First-principles data

Crystal, Space group, Functional, Remark, Mean atomic volume [Å³/atom], experiment
TiCu2Ga, Fm-3m, MACE-MPA-0 (machine-learned potential), -, 13.7, -
La2IrRhAu, Pm, HSE06, -, 23.4, -
CaAl2O4 (calcium monoaluminate), P21/m, r²SCAN, -, 10.3, CaAl2O4 (P21/c): volume 12.76 Å³/atom (diffraction)
LaCoNiGa5, Imm2, SOGGA, -, 16.3, -
La3IrAu, Cmcm, SevenNet-0 (machine-learned potential), -, 30.4, -
MoRh6Ge, P4/mmm, PBEsol, -, 13.8, -
MgTiN2, Pnma, r²SCAN, -, 11.4, -
Ru4CoAu4, I4/mmm, HSE06, doubtful, 15.5, -
AtBr3, Cmc21, SCAN+rVV10, -, 34.9, -
LaLuO2Bi2S4, Imma, rev-vdW-DF2, -, 22.0, -
TiIrSi, P-6m2, r²SCAN, -, 14.3, -
Cu2In2TeSeS2, P1, HSE06, -, 24.5, -